Simulation summary

CsRbBa3PtHfTa2O13 (Cmcm)
functional: r²SCAN+rVV10
mean atomic volume: 14.8 Å^3/atom

LiBiCuSbS4 (Pmn21)
functional: r²SCAN+D4
elastic shear modulus: 23 GPa
Young's modulus E: 59 GPa

MgRhSb (Pnma), (112) surface plane
functional: r²SCAN+rVV10
surface energy γ: 1.07 J/m²

ramsdellite-type TiO2, interstitial He
functional: revTPSS
remark: in a cell of 24 atoms
binding energy (BE) of one additional He atom: -0.88 eV
change in cell volume induced by one extra helium atom: 8.0 Å³

La2MgGeO6 (R-3)
functional: r²SCAN+U
formation energy: -3.21 eV/atom

Sc3TiRh4SbTe3 (P-43m), (110) surface plane
functional: r²SCAN+rVV10
surface energy γ: 1.45 J/m²

MgIn2Te4 (I-4)
functional: a learned potential, on slabs that it relaxed and DFT didn't
area-weighted surface energy of the Wulff shape (MLIP-relaxed slabs, no DFT relaxation): 0.55 J/m²
relative area of the predominant {hkl} family on the equilibrium crystal shape (ECS), from MLIP-optimized slabs without DFT reoptimization: 38 %
Wulff shape flatness (MLIP-relaxed slabs, no DFT relaxation): 1
Wulff shape elongation (MLIP-relaxed slabs, no DFT relaxation): 1.07
Wulff shape sphericity (MLIP-relaxed slabs, no DFT relaxation): 0.96

CaCu3Ti4O12 (Im-3)
functional: r²SCAN+U
largest local moment: 0.69 μB
Js: 0.00 T
energy change from FM to the most stable non-FM ordering: -3 meV per magnetic atom
observed: ordered moment 0.796 μB (for Cu, 2 K, four-circle neutron diffraction)

rhombohedral K2Sn2O3 (R-3m)
functional: the study of doping limits (r²SCAN+rVV10, against HSE06's band edges)
n-type dopability limit below the conduction-band minimum (CBM): -0.02 eV
EF − EV at the p-type doping limit: -0.74 eV

ZnNiB2O5 (P-1)
functional: HSE
mean atomic volume: 9.5 Å^3/atom

W2AlB2 (Cmmm)
functional: r²SCAN
calculated VBM–CBM gap: 0.00 eV

BaPtGe (P213), (210) surface plane
functional: r²SCAN
surface energy γ: 0.87 J/m²

Cs2Ge2Se5 (P-43m)
functional: HSE06 with spin-orbit coupling
bandgap calculated using HSE06 with SOC: 2.80 eV
VBM spin splitting (HSE06): 1 meV
conduction-band-edge spin splitting calculated with HSE06: 0.000 meV
HSE06 k-linear spin-splitting coefficient at the CBM: 0.00 eV Å
proportion of Rashba-type spin texture at the CB edge calculated with HSE06: 0.00 %
valence-band-edge valley splitting calculated with HSE06: 0.000 meV

Rb4Mg4RhBi3 (C2/m), (001) surface plane
functional: r²SCAN
remark: on (001), C next to Rh, H to Mg, Rb and Rh
DFT-r2SCAN energy of side-by-side CH4 dissociation products: 0.18 eV

RbGaSe2 (C2/c)
functional: r²SCAN+rVV10
density: 4.21 g/cm3
E_hull (compound itself excluded from the hull): 43 meV atom⁻¹
energy of cohesion: 3.42 eV/atom

NaMnGe2O6 (C2/c)
functional: HSE
formation energy: -1.82 eV/atom